Simulation summary

According to rev-vdW-DF2, LaTi2Al20 (No. 227) has a formation energy per atom of -0.26 eV per atom.

At the vdW-DF3-opt2 level, CeS (Fm-3m) shows a formation energy per atom of -2.13 eV per atom. As measured, it has a formation enthalpy of -459.4 kJ/mol (298 K).

According to r²SCAN, Cs2ZnGe3S8 (No. 14) (remark: it relaxed far from the starting structure) has a formation energy per atom of -0.86 eV per atom.

At the GGA-PBEsol level, Na2SO3 (sodium sulfite) (No. 147) shows a formation energy per atom of -1.73 eV per atom. Measurements on it find a formation enthalpy of -1100.8 kJ/mol, or -1.9015 eV/atom (298 K).

According to vdW-DF-cx, CaC2-type lutetium dicarbide has a formation energy per atom of -0.25 eV per atom. Experimentally, it has a formation enthalpy of -117 kJ/mol (298 K).

According to revTPSS, MgCu2-type ScAl2 has a formation energy per atom of -0.50 eV per atom. Experimentally, it has a formation enthalpy of -141.6 kJ/mol (reaction calorimetry).

At the PET-OMATPES (a learned potential that was trained on r2SCAN), at its own relaxed structure and not DFT's level, LiOH (lithium hydroxide) (No. 129) shows a formation energy per atom of -1.65 eV per atom. As measured, it has a formation enthalpy of -484.93 kJ/mol (298.15 K).

According to r²SCAN, γ-copper(I) iodide (No. 216) has a formation energy per atom of -0.19 eV per atom. In experiments on CuI (F-43m), the formation enthalpy is -67.8 kJ/mol (marshite, 298 K).

At the rev-vdW-DF2 level, wurtzite aluminum nitride (No. 186) shows a formation energy per atom of -1.57 eV per atom. In the lab, it shows a formation enthalpy of -318 kJ/mol (hexagonal, 298 K).

At the PBE0 level, Ba3MgSb2O9 (P63/mmc) shows a formation energy per atom of -2.36 eV per atom.

According to r2SCAN+D3, HgCl (I4/mmm) has a formation energy per atom of -0.74 eV per atom. In experiments on it, the formation enthalpy is -265.4 kJ/mol for Hg2Cl2, or -0.6877 eV/atom (calomel, 298.15 K).

According to r2SCAN+D4, KEuGeS4 (P21) has a formation energy per atom of -1.31 eV per atom.

According to BEEF-vdW, Li2EuGeS4 (I-42m) has a formation energy per atom of -1.28 eV per atom.

According to r2SCAN0, HfAu (No. 129) has a formation energy per atom of -0.60 eV per atom.

At the optB86b-vdW level, type-I clathrate Ba4Cu3Ge20 shows a formation energy per atom of -0.32 eV per atom.

According to LAK, Hg3AsS4Cl (No. 186) has a formation energy per atom of -0.24 eV per atom.

At the r2SCAN+D3 level, Ba2CoWO6 (No. 225) shows a formation energy per atom of -2.66 eV per atom.

According to revPBE+D3, chalcopyrite ZnSnAs2 (I-42d) has a formation energy per atom of -0.07 eV per atom. When it is measured, the formation enthalpy is -58.6 kJ/mol.

According to HSE06+D3, LiNO3 (lithium nitrate) (No. 167) has a formation energy per atom of -1.01 eV per atom. In the lab, it shows a formation enthalpy of -111.61 kcal/mol, or -0.96798 eV/atom.

According to vdW-DF2, InVO4 (Cmcm) has a formation energy per atom of -2.30 eV per atom.

At the r2SCAN+D3 level, hambergite (Be2(BO3)(OH)) shows a formation energy per atom of -2.54 eV per atom.

At the BEEF-vdW level, BaAl4Se7 (Pc) shows a formation energy per atom of -1.12 eV per atom.

According to rVV10, NaCeP2Se6 (P21/c) has a formation energy per atom of -0.74 eV per atom.

According to BLYP, Cr3C2 (chrome carbide) (No. 62) has a formation energy per atom of -0.01 eV per atom. Measurements on it find a formation enthalpy of -87.8 kJ/mol (orthorhombic, 298 K).

At the LAK level, Be2C (beryllium carbide) (No. 225) shows a formation energy per atom of -0.19 eV per atom. Experimentally, it has a formation enthalpy of -117 kJ/mol (298 K, solution calorimetry in hydrochloric acid).

According to revPBE+D3, RbOs2O6 (Fd-3m) has a formation energy per atom of -1.11 eV per atom.

At the GGA-PBE level, perovskite neodymium scandate shows a formation energy per atom of -3.45 eV per atom.

According to r2SCAN+rVV10, rhombohedral bismuth ferrite (No. 161) has a formation energy per atom of -1.54 eV per atom.

According to PET-OMat (a learned potential that was trained on PBE), at its own relaxed structure and not DFT's, La3Si2 (No. 127) has a formation energy per atom of -0.63 eV per atom.

According to GGA-PBE, chalcopyrite CuInSe2 (I-42d) has a formation energy per atom of -0.44 eV per atom. As measured, it has a formation enthalpy of -200 kJ/mol.

According to B3LYP, L12 CrPt3 has a formation energy per atom of -0.34 eV per atom.

According to rVV10, LiSrAl3N4 (strontium lithium nitridoaluminate) (No. 2) has a formation energy per atom of -1.26 eV per atom.